HSE06 predicts that GaZn₂Zr (Fm-3m) has a calculated E_g of 0.00 eV.

LDA gives Pd₂Si₃ (P6₃/mmc) (-1.2% axial strain in the [0001] direction) a calculated E_g of 0.00 eV.

MS-B86bl predicts that YFI₂ (P6₃/mmc) (ε_biax = +3% in the (11-20) plane) has a calculated E_g of 2.96 eV.

r²SCAN+rVV10 predicts that W₂NbTa₃ (P4/mmm) has a calculated E_g of 0.00 eV.

PBEsol+D3(BJ) predicts that Cs2Al2P2S (C2/m) has a calculated E_g of 1.64 eV.

HSE06 predicts that Rh₂MoW (Pmmm) has a calculated E_g of 0.00 eV.

PBEsol0 predicts that BaRaPd2O6 (P3m1) has a calculated E_g of 4.08 eV.

HSE06 predicts that rubidium hydrosulfide (P2₁/m) (using the KHS cell parameters) has a calculated E_g of 4.58 eV.

WC gives dihafnium nitride (I4₁/amd) (using the Ti₂N cell parameters) a calculated E_g of 0.00 eV.

When unstrained P (orthorhombic black phosphorus (A17), Cmce) is measured, the band gap is 0.35 eV. r²SCAN+D3(BJ) gives black P (Cmce) (+1.5% shear strain between [100] and [001]) a calculated E_g of 0.00 eV.

HSE06 gives Pd₇V (Fm-3m) a calculated E_g of 0.00 eV.

TASK gives Fr2CdTe2 (Ibam) a calculated E_g of 3.40 eV.

HSE06 gives HfTi₂N₃ (Immm) a calculated E_g of 0.00 eV.

SCAN+rVV10 gives AlBN₂ (P3m1) (shear strain of +4.5% between the [11-20] and [1-100] directions) a calculated E_g of 4.65 eV.

HSE06 gives Al₂RbKS₄ (Pm) a calculated E_g of 4.27 eV.

HSE06 gives Er₄PSb₃ (Cmmm) a calculated E_g of 0.00 eV.

GW (G0W0 from r²SCAN) predicts that CaGeP₂ (I-42d) has a calculated E_g of 1.77 eV.

HSE06 gives Lu₃YBa₄O₁₀ (C2) a calculated E_g of 4.02 eV.

HSE06 gives AuAlOSe (Cmme) a calculated E_g of 0.00 eV.

DSH gives PbAg₂Se₂O₈ (R-3m) a calculated E_g of 4.87 eV.

Measurements on unstrained InSe (rhombohedral, R3m) find a band gap of 1.32 eV (indirect). HSE06+D3(BJ) predicts that gamma-InSe (R3m) (+3% uniaxial strain along [1-100]) has a calculated E_g of 0.91 eV.

WC predicts that Na3Ag2AuF6 (C2/m) has a calculated E_g of 1.95 eV.

When Ga2PAs (alloy, F-43m) is measured, the band gap is 2.0 eV (300 K). HSE06 gives Ga₂PAs (Pmc2₁) a calculated E_g of 1.71 eV.

LDA predicts that TiWC₂ (Amm2) has a calculated E_g of 0.00 eV.